Computed values

## CdZn5O6 (space group R3), V_{Zn}× defect (site 3 of 3), 24-atom cell
SCAN results
remark: doubtful: the moment doesn't fit the electron count, so bands are partly filled on this k-mesh
total magnetic moment per cell: 1.679 Bohr magnetons
largest single-site spin moment (m_max): 0.336 Bohr magnetons

## Pb2SSe (space group P4/nmm)
WC results
calculated electronic band gap: 0.31 eV
experiment: PbS0.5Se0.5 (alloy, Fm-3m): band gap = 0.33 eV (300 K)

## In2ScSbSe3Te3 (space group Imm2)
DFT-PBE results
density of states within about 0.4 eV of the Fermi energy: 0.426 states/eV per atom

## byströmite (magnesium antimonate), (100) face, 4.7 Å film
MS2 results
CBM depth below vacuum: 6.11 eV

## Ru2GaBi(001) (space group P2_1), 15.2 Å film
DFT-r2SCAN results
calculated electronic band gap: 0.00 eV

## KTiS2(11-20) (space group R-3m), 5.5 Å film
DFT-PBE results
largest single-site spin moment (m_max): 0.465 Bohr magnetons

## CdZnSb3I (space group Cc)
DFT (LDA) results
Debye characteristic temperature from elastic data: 181.8 K

## HfNbS4 (space group P2/m)
DFT (LDA) results
density of states within about 0.2 eV of the Fermi energy: 0.389 states/eV per atom

## InCu2Sb (space group P-6m2)
DFT-PBE results
lattice parameter a: 4.192 Å
lattice constant c: 5.089 Å
crystallographic density D_x: 7.799 g cm⁻³
mean nearest-neighbour distance: 2.627 Å
separation of the closest pair of atoms: 2.519 Å

## YZrCl2, freestanding sheet
DFT-PBE results
remark: doubtful
density of states within about 0.4 eV of the Fermi energy: 0.663 states/eV per atom

## Zn2Cd2SSeTe2 (space group Pmm2)
DFT-PBE results
V/N: 28.6 Å3/atom

## In5P4As (space group R3m), Pb substituting for In (site 1 of 5), 20% Pb
DFT (LDA) results
lattice parameter a: 4.201 Å
lattice constant c: 52.10 Å
mean distance between the dopant and its 4 nearest neighbours: 2.688 Å
relative variation of the volume per atom: 4.784 %

## iron (space group Fm-3m)
DFT-r2SCAN results
remark: doubtful
B_0: 315 GPa
experiment: Fe (Im-3m): bulk modulus = 160 GPa (approximate value)

## InGaAl2N4 (space group P3m1), Mg substituting for Ga, 1 in 4
HSEsol results
remark: doubtful
total magnetic moment per cell: 0.000 Bohr magnetons
largest single-site spin moment (m_max): 0.112 Bohr magnetons

## K3Pb (space group Pm-3m)
DFT-PBEsol results
direction-averaged Drude plasma frequency: 2.573 eV
(ρλ)_avg over directions: 25.69 10⁻¹⁶ Ω m²

## In4P3N (space group P-43m)
DFT-PBE results
enthalpy of formation: -0.06 eV per atom

## HfZr (space group P-6m2), neutral Zr vacancy, 36-atom cell
DFT-PBE results
average outward displacement of the defect's nearest neighbors: -0.020 Å
maximum atomic displacement in the host lattice: 0.042 Å

## HfTiN (space group Pmn2_1)
BLYP results
remark: doubtful: it includes the strain energy of another functional's geometry
enthalpy of formation: -1.32 eV per atom

## AgCl (space group R-3m), under -3% of biaxial strain in the (111) plane
PBEsol+D3(BJ) results
calculated largest gap near E_F: 0.638 eV
calculated gap between the highest occupied and lowest unoccupied levels: 0.638 eV
experiment: unstrained AgCl (Fm-3m): band gap = 3.25 eV

## hexagonal sodium bismuthide(0001) (space group P6_3/mmc), 14.0 Å film
DFT (LDA) results
calculated electronic band gap: 0.00 eV
experiment: Na3Bi (bilayer (two triple layers), (001) oriented, P63/mmc): band gap = 0.41 eV (few layers, film, 2 layers, 5 K, scanning tunnelling spectroscopy)

## S phase (MgCuAl2), V_{Al}× defect, 32-atom cell
r²SCAN+D3(BJ) results
density of states within about 0.4 eV of the Fermi energy: 0.288 states/eV per atom

## zirconium titanate(010) (space group P2_12_12), 10.3 Å film
DFT-HSE06 results
CBM depth below vacuum: 3.30 eV

## AIS(010) (space group Pna2_1), 16.3 Å film
DFT-PBEsol results
specific surface energy: 0.39 J/m²

## InBP2 (space group R3m)
DFT-PBEsol results
V/N: 17.9 Å3/atom

## WVS4 (space group P-6m2)
PBE+D3(BJ) results
lattice parameter a: 3.147 Å
lattice constant c: 11.85 Å

## Sc2InN3 (space group P-3m1)
DFT-PBE results
calculated largest gap near E_F: 0.516 eV
calculated gap between the highest occupied and lowest unoccupied levels: 0.516 eV

## GeSi2N4 (space group Cc)
HSE06@PBE results
calculated largest gap near E_F: 4.827 eV
calculated gap between the highest occupied and lowest unoccupied levels: 4.827 eV

## titanium oxybromide (space group Pmmn), freestanding sheet, 2 layers
DFT (LDA) results
electron work function: 5.14 eV

## ScInN2 (space group R-3m), V_{In}× defect, under +2% of biaxial strain in the (0001) plane ({111} on the underlying cubic axes), 28-atom cell
DFT-PBE results
remark: doubtful: the moment doesn't fit the electron count, so bands are partly filled on this k-mesh
total magnetic moment per cell: 1.301 Bohr magnetons
largest single-site spin moment (m_max): 0.160 Bohr magnetons

## InRu (space group Pm-3m), Ti substituting for In, 1 in 16
DFT-PBEsol results
lattice parameter a: 3.174 Å
mean distance between the dopant and its 8 nearest neighbours: 2.705 Å
relative variation of the volume per atom: -0.802 %

## SnSiO4 (space group Cmmm), (010) surface, 6.5 Å film
DFT-PBE results
mean nearest-neighbour distance: 1.863 Å
geometric slab thickness excluding atomic radii: 5.852 Å
separation of the closest pair of atoms: 1.745 Å

## TiMoS2Te2 (space group P3m1), P_{S} defect (next to 3 Mo), 1 in 8
r²SCAN+D3(BJ) results
lattice parameter a: 3.450 Å
lattice constant c: 12.88 Å
mean distance between the dopant and its 3 nearest neighbours: 2.416 Å
relative variation of the volume per atom: -0.243 %